Computed values

Ti4C3F (space group P63/mmc) | r2SCAN | density: 4.72 g/cm^3 | atomisation energy per atom: 6.58 eV per atom | D(EF): 0.621 per eV per atom
Nd8Y4Mg4O20BrCl3 (space group P1) | r²SCAN+rVV10 | shear modulus μ: 54 GPa | elastic modulus: 136 GPa
orthorhombic perovskite strontium plumbate, start: r²SCAN | G0W0 from r²SCAN | min. Eg^dir (G0W0, r2SCAN start): 1.57 eV | energy difference between the lowest direct and fundamental quasiparticle gaps (G₀W₀, r²SCAN starting point): 0.00 eV [expt.: band gap 1.76 eV (optical)]
NiFe2AsTe2 (space group P63/mmc) | r2SCAN | density: 7.59 g/cm^3 | signed distance to the hull of all other phases (positive above): 181 meV/atom | atomisation energy per atom: 3.57 eV per atom | D(EF): 0.61 per eV per atom
Rh15OsAs8 (space group P-42m) | r2SCAN | density: 10.48 g/cm^3 | signed distance to the hull of all other phases (positive above): 57 meV/atom | atomisation energy per atom: 5.14 eV per atom | D(EF): 0.41 per eV per atom
Sr2Ta2O7 (strontium pyrotantalate) (space group Pnnm) | r2SCAN | calculated band gap: 3.95 eV [expt.: Sr2Ta2O7 (Cmcm): band gap 4.6 eV]
LiTa4B5 (space group Cmcm) | r2SCAN | shear modulus μ: 154 GPa | elastic modulus: 376 GPa
NaP (sodium monophosphide) (space group P212121) | r2SCAN | density: 2.12 g/cm^3 | signed distance to the hull of all other phases (positive above): -21 meV/atom | atomisation energy per atom: 2.76 eV per atom
GaAg4Pt4 (space group R-3m), (0001) face, sites: 1 | RPA, on RPBE's structures (remark: relaxed again to a volume 8% larger than its try's) | RPA adsorption energy of O: 1.65 eV | RPA adsorption energy of OH: 0.72 eV | atomic oxygen adsorption energy minus OH adsorption energy within the random-phase approximation (RPA): 0.93 eV
CdTi8B14Sb (space group P-3m1) | r2SCAN | net magnetization: 0.00 μB per atom
SnGe2 (space group Pmma), (110) surface | r2SCAN | surface energy σ: 0.82 J m-2
Al2GaMn (space group I4/mmm) | r2SCAN | bulk modulus B: 86 GPa